LiMn$_{2}$O$_{3}$(OH)$_{3}$ (Cm) by r2SCAN => E$_{f}$ -1.71 eV atom⁻¹
Bi3AsO6 (R-3m) by r2SCAN => E$_{f}$ -1.26 eV atom⁻¹
barium nickel selenide (BaNi$_{4}$Se$_{6}$) (C2/m) by r2SCAN => E$_{f}$ -0.65 eV atom⁻¹
S4O7Cl6 (C2) by r²SCAN+D4 => E$_{f}$ -0.75 eV atom⁻¹
sodium lithium aluminum fluoride (NaLi$_{2}$AlF$_{6}$) (Pc), compare: mixture by PBEsol => V$_{0}$ (PBEsol) 10.09 Å3/atom, E$_{form}$ at the PBEsol level -3.177 eV atom⁻¹
ScNiSi (P-62m) by r2SCAN => D$_{calc}$ 4.99 g/cm^3, signed distance to the hull of all other phases (positive above) 66 meV atom⁻¹, crystal binding energy relative to isolated atoms 5.29 eV atom⁻¹, DOS at E$_{F}$ 0.47 per eV per atom
TlBaLaWO$_{6}$ (F$\bar{4}$3m) by HSE06 => theoretical smallest valence-to-conduction band separation at the same k-point 3.83 eV
rhombohedral LaOF by HSE06+D3 => E$_{f}$ -4.06 eV atom⁻¹ [measured: formation enthalpy -1211 kJ/mol (powder, 298 K, oxide melt drop solution calorimetry)]
lithium barium iridium oxide (Li$_{2}$Ba$_{2}$Ir$_{2}$O$_{9}$) (C2) by r2SCAN => maximum atomic magnetic moment μ$_{max}$ 0.96 Bohr magnetons, saturation magnetization 0.00 T
potassium cobalt manganese fluoride (K$_{2}$CoMnF$_{6}$) (P4/mmm) by r²SCAN+U => V/N 14.1 Å3/atom
CsBiS2 (R-3m) by HSE06 => theoretical band gap 1.96 eV [measured: CsBiS2 (β, CsSbS2 type, P21/c): band gap 1.43 eV]
LaCoNS (P63mc) by r²SCAN+rVV10 => magnetization M 0.00 Bohr magnetons per atom